DFT results

Q: What does r2SCAN+rVV10 give for K₂SnP₂ [#72]?
A: The V/N is 30.8 Å^3/atom.

Task: estimate the r2SCAN result for NaTl₃ [#139].
Answer: V/N 28.1 Å^3/atom

Task: estimate the r2SCAN+rVV10 result for La₅RhGa₂ [#140].
Answer: V/N 28.2 Å^3/atom

Task: estimate the r2SCAN+rVV10 result for NaCu₃As₂ [#12].
Answer: V/N 16.4 Å^3/atom

Task: estimate the r2SCAN+rVV10 result for NdCuOTe [#129].
Answer: V/N 19.5 Å^3/atom

Task: estimate the r2SCAN+rVV10 result for Sr₂CaRh [#62].
Answer: V/N 33.8 Å^3/atom

Q: What does r2SCAN give for Cu₂GeTeS₂ [#44]?
A: The V/N is 20.9 Å^3/atom.

Task: estimate the r2SCAN result for ZrCoBi [F-43m].
Answer: V/N 19.7 Å^3/atom

Task: estimate the r2SCAN+U result for InMo₄O₆ [#127].
Answer: V/N 13.2 Å^3/atom

Task: estimate the r2SCAN result for Ca₃Hf₂O₇ [#36].
Answer: V/N 13.3 Å^3/atom

Q: What does r2SCAN+rVV10 give for K₂CuP [#63]?
A: The V/N is 25.4 Å^3/atom.

Task: estimate the r2SCAN+rVV10 result for Ca₄Au₅Ge₃ [#8].
Answer: V/N 21.0 Å^3/atom

Q: What does r2SCAN give for FePd₈ [#139]?
A: The V/N is 14.7 Å^3/atom.

Measurements on CaTe3O8 (C2/c) find a volume of 13.37 Å³/atom (diffraction).
Q: What does r2SCAN+rVV10 give for CaTe₃O₈ [#84]?
A: The V/N is 12.6 Å^3/atom.

Q: What does r2SCAN give for AgCuZnSiSe₄ [#82]?
A: The V/N is 22.6 Å^3/atom.

Q: What does r2SCAN give for Ti2Mn3Ge [P63/mmc]?
A: The V/N is 14.2 Å^3/atom.